HSE06 predicts that Ba3HfSnPbO9 (space group P3m1) (on the lattice of Ba3HfTiSnO9) has a theoretical bandgap energy of 3.83 eV. MS-B86bl gives YAlCO (space group P63mc) a volume of 13.6 Å3/atom. PBEsol predicts that LaAuCuGa (space group R3m) has a theoretical bandgap energy of 0.00 eV. PET-MAD-S 1.6 (machine-learned potential) predicts that Cu2SnSSe2 (space group Cmc21) has a G_VRH of 23.04 GPa, a VRH Young's modulus of 61.70 GPa, a ν (Hill average) of 0.339, a longitudinal wave speed c_L in a polycrystal of 4.170 km s⁻¹, a polycrystalline transverse sound velocity of 2.060 km s⁻¹ and a Debye temperature derived from elastic moduli of 244.9 K. HSE06 gives SrCa4CdSe6 (space group C2/m) a theoretical bandgap energy of 2.90 eV. PBEsol+DMFT gives MnAu5 (space group P-62m) a maximum dynamically screened moment of a d shell in the paramagnetic state of 3.939 Bohr magnetons and a max. instantaneous d moment of 4.015 Bohr magnetons. PET-OMAD-S (machine-learned potential) gives InAlGa2As2Sb2 (space group Pm) a ΔH_f of -0.19 eV atom⁻¹. PBEsol gives Al3B2As5 (space group Imm2) (remark: without LO-TO splitting) a top zone-centre optical mode of 602 1/cm. HSEsol gives tetragonal barium dioxide (space group I4/mmm) (biaxial ε_∥ = -4.5%, (110) plane) a theoretical bandgap energy of 3.56 eV. r²SCAN gives CdIn2PbAs4 (space group I-42m) a lowest zone-center optical phonon frequency (negative if imaginary) of 45.41 1/cm, a direction-averaged lattice contribution to the thermal conductivity at 300 K of 12.03 W/m-K, a κ_L perpendicular to c at 300 K of 11.95 W/m-K, a c-axis lattice thermal conductivity at 300 K of 12.19 W/m-K and a direction-averaged lattice contribution to the thermal conductivity at 300 K with every element isotopically pure of 12.14 W/m-K. SCAN predicts that wurtzite cadmium monoxide has a volume of 16.1 Å3/atom. In experiments on CdO (Fm-3m), the volume is 12.94 Å³/atom (diffraction). r²SCAN predicts that SrCaMgS3 (space group C2/c) (keeping the SrCaMgSe3 lattice) (remark: without LO-TO splitting) has a top zone-centre optical mode of 257 1/cm. HSE06+D3(BJ) predicts that ZrPt2SSe5 (space group P3m1) (+2.25% uniaxial strain along [0001], other dimensions held) has a theoretical bandgap energy of 0.00 eV. HSE06 gives PbSi2Ge2 (space group Cm) (keeping the SnSi2Ge2 lattice) a theoretical minimum direct band gap of 0.469 eV. PET-OMat-S (machine-learned potential) gives CaTi2Pt2 (space group I4/mmm) a volume of 20.4 Å3/atom. WC predicts that NaAgGa2Te4 (space group I-4) (-0.75% biaxial strain in the (001) plane) has a theoretical bandgap energy of 0.72 eV. r²SCAN gives ordered BaSe0.25Te0.75 (space group Pmmm) (biaxial ε_∥ = -0.8%, (001) plane) a theoretical bandgap energy of 1.97 eV. r2SCAN+SOC predicts that B2 ruthenium monoaluminide (space group Pm-3m) (uniaxial [001] strain of -2.4%) has a ρλ figure of merit for basal-plane transport of 5.873 10⁻¹⁶ Ω m², a ρ_0λ along c of 5.312 10⁻¹⁶ Ω m², an energy relative to the unstrained structure of 6.409 meV/atom and a uniaxial stress (+ tensile, − compressive) of -6.460 GPa. r²SCAN gives WC-type niobium(III) nitride (space group P-6m2) (sheared by +3% between the [11-20] and [1-100] axes) a DOS within ~0.2 eV of E_F of 0.080 states/eV per atom, an energy relative to the unstrained structure of 5.908 meV/atom and a shearing stress (τ) of 5.916 GPa. PET-MAD-S 1.6 (machine-learned potential) predicts that 2H-aluminium nitride (sheared by +3.38% between the [0001] and [11-20] axes) has an energy relative to the unstrained structure of 4.360 meV/atom and a shearing stress (τ) of 3.977 GPa. r²SCAN predicts that Cd2Zn5STe6 (space group R3m) (remark: without LO-TO splitting) has a top zone-centre optical mode of 308 1/cm. PBEsol predicts that FeRhNi4 (space group Amm2) has a ΔH_f of -0.03 eV atom⁻¹. HSE06 predicts that LaYCdZn (space group P4mm) has a DOS within ~0.2 eV of E_F of 0.835 states/eV per atom, an average Fermi velocity of 2.682 10⁵ m/s, a G_VRH of 25.32 GPa, a VRH Young's modulus of 65.15 GPa, a C11 of 67.45 GPa and a C12 of 40.68 GPa. r²SCAN predicts that Pt5Au (space group P2/m) has a volume of 15.6 Å3/atom. r²SCAN gives Rb2PbZn2S4 (space group C2/m) an average distance between Rb and its 14 nearest neighbours of 3.707 Å. r²SCAN gives V2MoO8 (space group Cmm2) (-2.25% uniaxial strain along [010]) an energy relative to the unstrained structure of 4.440 meV/atom and a uniaxial stress (+ tensile, − compressive) of -4.490 GPa. r2SCAN+D3(BJ) predicts that BeCd3O4 (space group I-42m) has a lowest zone-center optical phonon frequency (negative if imaginary) of 81.13 1/cm. LDA gives strontium zincate (space group Pnma) (remark: doubtful: it includes the strain energy of another functional's geometry) a ΔH_f of -2.44 eV atom⁻¹. PBEsol predicts that MgCdAg2Sc2Te6 (space group P1) has a polycrystalline transverse sound velocity of 1.192 km s⁻¹ and a Debye temperature derived from elastic moduli of 125.5 K. SevenNet-0 (machine-learned potential) gives Hg2Be4S3Se3 (space group P3m1) a G_VRH of 25.31 GPa, a VRH Young's modulus of 66.53 GPa, a C11 of 88.95 GPa, a C12 of 43.35 GPa, a C13 of 38.22 GPa and a C33 of 123.4 GPa. r²SCAN gives CoPdNi4 (space group Cmmm) (biaxial ε_∥ = +2.25%, (001) plane) a lowest zone-center optical phonon frequency (negative if imaginary) of 134.4 1/cm. PET-OMat-S (machine-learned potential) predicts that MgScZnNi (space group F-43m) has a longitudinal wave speed c_L in a polycrystal of 5.022 km s⁻¹, a polycrystalline transverse sound velocity of 2.549 km s⁻¹ and a Debye temperature derived from elastic moduli of 335.0 K.